Computed values

Within PBEsol, VMo4TaC3 (space group #156) is found to have a formation energy from the elements of -0.3 eV per atom.

Within PET-OMat-S (machine-learned potential), beta-NaS (space group P63/mmc) is found to have a formation energy from the elements of -0.9 eV per atom. Experimentally, it has a formation enthalpy of -398 kJ/mol for Na2S2 (powder, 298.15 K, experimental value quoted from the National Bureau of Standards tables).

Au2BaGeSe4 (space group #23) was studied in PBEsol, where its Hill shear modulus equals 8.77 GPa, its Young's modulus (Voigt–Reuss–Hill average) equals 24.14 GPa, its ν_VRH equals 0.376, its longitudinal wave speed cL in a polycrystal equals 2.497 km/s, its vt (polycrystal) equals 1.111 km/s and its Debye temperature derived from elastic moduli equals 124.6 K.

Within rVV10, Zr2GeAsTe2 (space group P-4m2) is found to have a wavenumber of the lowest-lying optical phonon at the Brillouin zone centre (negative if imaginary) of 87.13 cm⁻¹.

Within LDA, PbAg2SrS4 (space group #121) is found to have a mean atomic volume of 22 Å3/atom.

Ca2Pt5AuAl4 (space group Cmmm) was studied in PET-OMAD-S (machine-learned potential), where its vt (polycrystal) equals 2.449 km/s and its Debye temperature derived from elastic moduli equals 312.4 K.

Within MACE-MPA-0 (machine-learned potential), In4SrBaO8 (space group #162) is found to have a mean atomic volume of 18 Å3/atom.

Within PBEsol, lutetium orthoniobate (space group #14) (remark: doubtful) is found to have an average electron effective mass of 0.66 m_0.